{"formula": "RaTiN2", "sg": "P4/nmm", "case": "(001) surface", "xc": "r2SCAN+rVV10", "semilocal ionisation potential IP = E_vac − E_V [eV]": 1.22, "semi-local DFT electron affinity (EA) [eV]": 0.46}
{"formula": "SrLaMnAlO₆", "sg": "F4̄3m", "xc": "r2SCAN+rVV10", "Wulff-shape surface energy Σγ_hkl A_hkl/ΣA_hkl [J/m^2]": 1.88, "flatness of the crystal's equilibrium form": 1, "equilibrium crystal shape (ECS) elongation": 1, "Wulff crystal sphericity": 0.98, "nanoparticle formation energy (size 5 nm) [eV atom⁻¹]": -3.044}
{"formula": "SrSO₄", "sg": "P2₁/c", "xc": "HSE06", "remark": "without LO-TO splitting", "highest optical phonon frequency at Γ [cm⁻¹]": 1260, "experiment": "SrSO4 (Pnma): highest zone-centre phonon 1190 cm⁻¹ (295 K, Raman spectroscopy)"}
{"formula": "Cs₂NaTa₂As₄O₁₂Cl", "sg": "Fd3̄", "xc": "r²SCAN", "magnetic moment [μB/atom]": 0.00}
{"formula": "V₃Re₄Al", "sg": "I4/mmm", "case": "(102) surface", "xc": "r²SCAN", "specific surface energy [J/m^2]": 3.38}
{"formula": "Ti₁₉N₂₀", "sg": "Cmmm", "case": "element: N", "xc": "r2SCAN, initial state alone", "mean initial-state E_B(N 1s) [eV]": 397.09, "initial-state ΔE_B of N 1s (max − min over sites) [eV]": 0.98}
{"formula": "CsSrRu2Rh2As4", "sg": "P-4m2", "xc": "r²SCAN", "magnetic moment [μB/atom]": 0.00}
{"formula": "In2Ti4O9", "sg": "P-1", "xc": "r2SCAN+rVV10, with faces that a learned potential relaxed and DFT didn't", "nanoparticle formation energy ΔE_f at a size of 5 nm, using slab models relaxed only with a machine-learned interatomic potential [eV atom⁻¹]": -2.772}
{"formula": "W₄NiSi₈P₁₆", "sg": "R3m", "case": "without spin polarization", "xc": "r2SCAN+rVV10", "mass per unit volume [g cm⁻³]": 4.84, "E_coh [eV atom⁻¹]": 4.89}
{"formula": "Si5O4Se6", "sg": "I-4", "xc": "PBEsol's harmonic phonons", "band-gap ZPR (fixed lattice) [meV]": -347, "electron–phonon renormalisation of the band gap at 300 K without thermal expansion [meV]": -564}
{"formula": "SiN", "sg": "P6₃/mmc", "xc": "HSE06", "calculated minimum vertical gap between the valence and conduction bands [eV]": 3.87}
{"formula": "Ga₃AsS₃", "sg": "Pmn2₁", "xc": "r²SCAN", "cell volume per atom [Å³ per atom]": 22.6}
{"formula": "ThPt₃", "sg": "P6₃/mmc", "xc": "r²SCAN", "mass per unit volume [g cm⁻³]": 18.01, "energy relative to the most stable decomposition products [meV atom⁻¹]": 14, "E_coh [eV atom⁻¹]": 6.89, "total DOS at the Fermi energy [per eV per atom]": 0.29}
{"formula": "ordered Na₂CuSb₀.₅P₀.₅", "sg": "Amm2", "case": "neutral copper vacancy, Cu-rich regime", "xc": "r²SCAN", "formation energy [eV]": 1.09}
{"formula": "rock-salt SrO", "sg": "Fm3̄m", "case": "neutral strontium vacancy", "xc": "r2SCAN with the RPA's correction", "RPA-corrected strontium vacancy formation energy [eV]": 8.33}
{"formula": "Li₄Sc₃Zr₇Ir₈Cu₃Sn₆Sb₄", "sg": "Pm", "case": "(001) surface", "xc": "r²SCAN", "remark": "may be polar", "specific surface energy [J/m^2]": 1.65}
{"formula": "V2SiC", "sg": "P63/mmc", "case": "(20-21) surface", "xc": "r²SCAN", "specific surface energy [J/m^2]": 2.21}
{"formula": "ScPt₅Bi₂", "sg": "I4/mmm", "xc": "PBEsol", "shear modulus of elasticity [GPa]": 34, "Young's modulus of elasticity [GPa]": 87}
{"formula": "Cu₂MgHfTe₄", "sg": "P4̄2m", "case": "hydrogen in an interstitial position", "xc": "the study of a defect (r2SCAN+rVV10, against HSE06's band edges)", "defect formation energy (DFE) with E_F at the center of the band gap, under defect-favoring growth conditions [eV]": 1.55}
{"formula": "Pd₁₁Ag₂₄Sb", "sg": "Cm", "xc": "r²SCAN", "shear modulus of elasticity [GPa]": 36, "Young's modulus of elasticity [GPa]": 98}
{"formula": "Cs₂Ca₂BiSb", "sg": "P2₁/m", "xc": "r2SCAN+rVV10", "magnetic moment [μB/atom]": 0.00}
{"formula": "Zr₃₂BC₂₄N₇", "sg": "P4/mmm", "xc": "PBEsol", "E_form [eV atom⁻¹]": -1.16}
{"formula": "Y₆RuO₁₂", "sg": "R3̄", "xc": "HSE06", "calculated electronic band gap [eV]": 1.08}
{"formula": "Sc₇GeN₅", "sg": "P4mm", "xc": "a learned potential, on a structure that the potential relaxed and DFT didn't", "equilibrium volume V_0 from ML force field relaxation only (no DFT relaxation) [Å³ per atom]": 13.67, "formation energy from a machine-learning potential on its own relaxed structure without DFT relaxation [eV atom⁻¹]": -1.640, "machine-learned force field energy above the hull of competing phases (MLFF-optimised geometry, not optimised by DFT) [meV atom⁻¹]": 180}